Simulation summary

| Formula | Symmetry | System | Method | Remark | Highest zone-center phonon [cm⁻¹] | experiment |
|---|---|---|---|---|---|---|
| CaCo₂Sn₇ | I4/mmm, #139 | - | GGA-PBEsol | without LO-TO splitting | 204 | - |
| Ta₅Cr₃ | P4/mmm, #123 | - | PET-OMat-S (machine-learned potential) | without LO-TO splitting | 269 | - |
| MnCoTiSi₂ | I4̄m2, #119 | - | r²SCAN | doubtful; without LO-TO splitting | 535 | - |
| FeCo₂Pt | P4/mmm, #123 | - | EAM (force field) | without LO-TO splitting | 274 | - |
| Zr₃HfO₈ | Pmm2, #25 | +3% shear deformation between [100] and [010] | GGA-PBEsol | without LO-TO splitting | 685 | - |
| AgP₃O₈ | C2/m, #12 | - | MACE-MPA-0 (machine-learned potential) | without LO-TO splitting | 1187 | - |
| Pb₃Sn₂HgS₆ | C2/m, #12 | - | PET-MAD-S 1.6 (machine-learned potential) | without LO-TO splitting | 295 | - |
| magnesium hexafluorostannate (MgSnF₆) | Fm3̄m, #225 | - | MACE-MPA-0 (machine-learned potential) | without LO-TO splitting | 631 | - |
| 2H-SnS2 | P-3m1 | - | LDA | without LO-TO splitting | 338 | highest zone-centre phonon = 339 cm⁻¹ (single crystal, room-temperature far-infrared reflectivity) |
| Sc2TaNbN4O2 | Pm | - | GGA-PBEsol | without LO-TO splitting | 855 | - |
| Co₂PtNi | Pmmm, #47 | - | GGA-PBEsol | without LO-TO splitting | 255 | - |
| La₂RhCuGe₄ | Amm2, #38 | - | SevenNet-0 (machine-learned potential) | without LO-TO splitting | 227 | - |
| SrSn₂Se₃ | Immm, #71 | - | GGA-PBEsol | without LO-TO splitting | 175 | - |
| BeMg₃S₂Te₂ | R3m, #160 | - | SG4 | without LO-TO splitting | 575 | - |
| C₂Cl₁₆Si₆ | P1̄, #2 | pressure: 3 GPa | HSE06+D3(BJ) | without LO-TO splitting | 928 | - |
| FePt₅Zn₄ | P4/mmm, #123 | - | GGA-PBEsol | without LO-TO splitting | 257 | - |
| tetragonal CaTiO3 | I4/mcm | +1.5% uniaxial strain along [110] | r²SCAN | without LO-TO splitting | 839 | - |
| CaAg₆Si₂ | P4/mmm, #123 | - | HSE06 | without LO-TO splitting | 426 | - |
| Y₃Ni₄Pb₄ | Immm, #71 | - | GGA-PBEsol | without LO-TO splitting | 190 | - |
| ScAg₂InS₄ | P2/m, #10 | - | GGA-PBEsol | without LO-TO splitting | 381 | - |
| KGaSiS₄ | I4̄, #82 | - | SevenNet-l3i5 (machine-learned potential) | without LO-TO splitting | 462 | - |
| HgMgSeTe | R3m | - | GGA-PBEsol | without LO-TO splitting | 283 | - |
| Hf₂Cu₂PbSiAs₂ | P4̄m2, #115 | - | GGA-PBEsol | without LO-TO splitting | 323 | - |
| Bi2SO5 | P1 | - | SevenNet-l3i5 (machine-learned potential) | without LO-TO splitting | 908 | - |
| Fe9Al2Pt | P-3m1 | - | MACE-MPA-0 (machine-learned potential) | without LO-TO splitting | 319 | - |
| Cu₂ZnGa₂S₅ | Cm, #8 | - | MACE-MPA-0+D3(BJ) (machine-learned potential) | without LO-TO splitting | 371 | - |
| Sn2Zn5S7 | R3m | - | GGA-PBEsol | without LO-TO splitting | 345 | - |
| orthorhombic potassium metaaluminate | - | (001)-plane biaxial strain: +0.8% | r²SCAN | without LO-TO splitting | 918 | - |
| CrTi₂ZrN₄ | R3m, #160 | - | MACE-MPA-0 (machine-learned potential) | without LO-TO splitting | 528 | - |
| CaMgOS | P63mc | - | MACE-MPA-0 (machine-learned potential) | without LO-TO splitting | 651 | - |
| BaRh₃Pb₂ | P6/mmm, #191 | - | PET-OMAD-S (machine-learned potential) | without LO-TO splitting | 207 | - |
| Fe₃Ru₂Pt₄Ni₃ | P2/m, #10 | - | PET-OMat-S (machine-learned potential) | not the ground state; without LO-TO splitting | 243 | - |